Ba3CrN3 in Cmcm | DFT-HSE06 | theoretical energy gap: 0.00 eV
TaTiCo3Cu in R3m | SOGGA11 | DOS within ~0.2 eV of EF: 1.424 states/eV per atom
BaLaNiSbO6 in Cm, P = 2 GPa | evGW0@r²SCAN | theoretical energy gap: 4.56 eV
SrGe2I6 in C2/m, biaxially strained by +2% in the (001) plane | DFT (LDA) (remark: doubtful) | hole eff. mass (directional harmonic avg.): 0.754 m₀
C2H4P4 in Cc | rVV10 | V/N: 16.2 Å^3/atom
CaMnAlIn2 in P4/mmm | DFT-PBEsol (remark: not the ground state; doubtful) | DOS within ~0.2 eV of EF: 0.382 states/eV per atom | second-order elastic constant C11: 208.0 GPa | second-order elastic constant C12: 4.39 GPa | second-order elastic constant C13: 6.30 GPa | second-order elastic constant C33: 173.8 GPa | second-order elastic constant C44: 4.43 GPa
GeO2 in C2/m, +1% strain applied along the [001] axis | SevenNet-0 (machine-learned potential) | strain energy per atom: 0.159 meV/atom | applied uniaxial stress (σ > 0 for tension): 0.239 GPa
Y2SO6 in I-42m | revTPSS | theoretical lowest direct band-gap energy E_dir: 5.618 eV
Ni2Rh2Al5Si3 in Fmm2 | rMS-RPBEl | DOS within ~0.4 eV of EF: 0.386 states/eV per atom
Pt2FeNi in Imm2 | DFT-HSE06 | theoretical energy gap: 0.00 eV
YbOCl in R-3m, -1% uniaxial strain along [11-20] | B3LYP (remark: 4f levels left out) | theoretical lowest direct band-gap energy E_dir: 6.963 eV
Ag3CuRu2 in Amm2 | DFT-PBEsol | DOS within ~0.2 eV of EF: 1.156 states/eV per atom | maximum site-projected spin moment: 0.000 Bohr magnetons
ZrNi2Sb2 in I4/mmm | DFT-HSE06 (remark: doubtful: it includes the strain energy of another functional's geometry) | formation energy from the elements: -0.33 eV/atom
TaTe2 in R3m, P = 6 GPa | DFT (LDA) | DOS within ~0.2 eV of EF: 0.855 states/eV per atom | mean Fermi velocity ⟨vF⟩: 2.697 10⁵ m/s
Ca4Sn3O10 in I4/mmm | DFT-HSE06 | formation energy from the elements: -2.29 eV/atom
VFe in Imma | r²SCAN+SOC (remark: doubtful) | DOS within ~0.2 eV of EF: 0.732 states/eV per atom | maximum site-projected spin moment: 2.341 Bohr magnetons | maximum absolute site-resolved orbital moment m_orb: 0.037 Bohr magnetons [observed: VFe (Pm-3m): ordered moment 0.9 μB (for Fe, ordered alloy, sublattice average, slight atomic disorder, neutron diffraction)]
SrIr3Ga2 in P6/mmm, sheared by +2.25% between the [1-100] and [11-20] axes | PET-OMAD-S (machine-learned potential) | strain energy per atom: 2.086 meV/atom | shear stress component: 1.723 GPa
TiNbS4 in C2/m | BEEF-vdW | theoretical energy gap: 0.00 eV
SrRuTeO6 in P312 | DFT-HSE06 | V/N: 14.1 Å^3/atom
A15 Ta3Au | DFT-PBEsol | DOS within ~0.2 eV of EF: 1.403 states/eV per atom | shear modulus (VRH average): 75.43 GPa | aggregate Young's modulus Y (VRH): 203.2 GPa | second-order elastic constant C11: 423.6 GPa | second-order elastic constant C12: 119.6 GPa | second-order elastic constant C44: 45.24 GPa
SeO2 in P212121, P = 3 GPa | HSE06+BSE | exciton binding energy (lowest direct state): 0.819 eV | energy of the first bright exciton: 4.276 eV | n at 589 nm including e–h interaction: 2.279 [observed: SeO2 (P42/mbc) at ambient pressure: refractive index 1.76 (at 589 nm)]
Lu3SiN in Cmcm | DFT-PBEsol | V/N: 18.4 Å^3/atom
UCo5Si3 in P4/mmm | DFT-r2SCAN (remark: doubtful) | formation energy from the elements: -0.45 eV/atom
YF3 in Pmmn | PET-OMAD-S (machine-learned potential) | V/N: 11.5 Å^3/atom [observed: YF3 (Pnma): volume 11.96 Å³/atom (diffraction)]